Simulation summary

potassium dysprosium sulfide (KDyS₂) in #166 by rev-vdW-DF2 => ρ_calc 4.35 g cm⁻³, energy relative to the most stable decomposition products -181 meV per atom
CN in #58 by DFT-r2SCAN => ρ_calc 3.51 g cm⁻³, energy relative to the most stable decomposition products 404 meV per atom, cohesive energy E_c 5.81 eV atom⁻¹
barium monoferrite in #40 by r2SCAN+U+rVV10 => atomic volume 16 Å^3/atom [lab value: BaFe2O4 (Cmc21): volume 15.40 Å³/atom (diffraction)]
lanthanum gold iodide (La₂AuI₂) in #166 by r2SCAN+D3 => atomic volume 37 Å^3/atom
perovskite EuRhO₃ by DFT-PBE => total magnetic moment per atom 1.2 μ_B/atom
EuBe₂Si₂O₇ in #5 by DFT-r2SCAN (remark: the magnetic order is undecided) => maximum atomic magnetic moment μ_max 6.81 μB, saturation magnetization 0.64 T, FM stabilisation energy against the most favourable competing order 0.0 meV per magnetic atom
Mo₂NF₅ in #123 by DFT-r2SCAN => maximum atomic magnetic moment μ_max 0.98 μB, saturation magnetization 0.00 T, FM stabilisation energy against the most favourable competing order -89.6 meV per magnetic atom
Na2HgSe2 in Ibam by r2SCAN+rVV10 => atomic volume 26 Å^3/atom
TlAgOF₂ in #62 by DFT-r2SCAN => computed bandgap energy 0.1 eV
Hg₃CrS₂F₆ in #164 by r2SCAN+rVV10 => computed E_g (direct) 0.67 eV
lanthanum hafnium niobium oxide (LaHf₂NbO₈) in #3, spin polarization neglected by DFT-r2SCAN => ρ_calc 7.63 g cm⁻³, cohesive energy E_c 7.36 eV atom⁻¹
iron osmium oxide (FeOs₂O₆) in #5 by r2SCAN+U => B_0 250 GPa